Simulation summary

SrSb<sub>4</sub>O<sub>6</sub>Br<sub>2</sub> in I4/mmm, #139 ((001) plane strained biaxially by +1.5%) was studied in SevenNet-l3i5+D3(BJ) (machine-learned potential), where its atomic volume equals 18 A^3/atom.
CsPbIBr2 in Cmc21 was studied in DFT (PBEsol), where its atomic volume equals 40 A^3/atom.
Within DFT (r2SCAN), LiCuAg3Zn4 in Imm2 (+0.5% biaxial strain in the (010) plane) is found to have an atomic volume of 15 A^3/atom.
In experiments on NbF5 (C2/m) at ambient pressure, the volume is 14.72 Å³/atom (diffraction). Within PET-OMAD-S+D3(BJ) (machine-learned potential), niobium pentafluoride (NbF<sub>5</sub>) in P4/n, #85 (external pressure of 1.5 GPa) is found to have an atomic volume of 13 A^3/atom.
Within PET-OMAD-S (machine-learned potential), B<sub>4</sub>N<sub>3</sub>As in Amm2, #38 is found to have an atomic volume of 8 A^3/atom.
In<sub>4</sub>NPAs<sub>2</sub> in P3m1, #156 (external pressure of 4 GPa) was studied in DFT (r2SCAN), where its atomic volume equals 23 A^3/atom.
InBiS<sub>2</sub> (indium bismuth sulfide) in R-3m, #166 ((0001) plane strained biaxially by +2.4%) was studied in WC, where its atomic volume equals 27 A^3/atom.
Within DFT (PBEsol), intermetallic PtAg<sub>3</sub> in Pm-3m, #221 (external pressure of 12 GPa) is found to have an atomic volume of 15 A^3/atom.